DFT results

formula	space group	functional	volume [Å³ per atom]	measured
Hf2Zr3Se4Te6	Cm	rVV10	29.4	-
RbAuCdS₂	Pcca	PET-MAD-S 1.6 (machine-learned potential)	27.6	volume 27.03 Å³/atom (diffraction)
Ta₃Cr	P4/mmm	GGA-PBEsol	16.0	-
TaWMoSi₆	I4mm	PET-MAD-S 1.6 (machine-learned potential)	13.6	-
TiNb₃C₃	R3m	GGA-PBEsol	12.0	-
La8Sb4AsS3	C2/m	MACE-MPA-0 (machine-learned potential)	30.8	-
V₂CuNi₅	Cmmm	SevenNet-l3i5 (machine-learned potential)	11.2	-
SrPt₂Ge	P6₃/mmc	r2SCAN+D3(BJ)-ATM	21.6	-
LaLu₃O₄Bi₄S₈	I4mm	rev-vdW-DF2	21.5	-
Ca₆Mg₂O	Fm3̄m	GGA-PBEsol	28.9	-
MgZnSi2Sb2As2	C2	PET-OMAD-S (machine-learned potential)	25.3	-
HfCoGe₂	P4/nmm	GGA-PBEsol	15.3	-
NaLi₂MoO₃F₃	R3	r2SCAN meta-GGA	11.1	-
MgCoAs	Pnma	PET-OMat-S (machine-learned potential)	14.8	-
V3Cr	P4/mmm	PET-OMat-S (machine-learned potential)	12.9	-
AuCuIn4	P4/mmm	GGA-PBEsol	21.9	-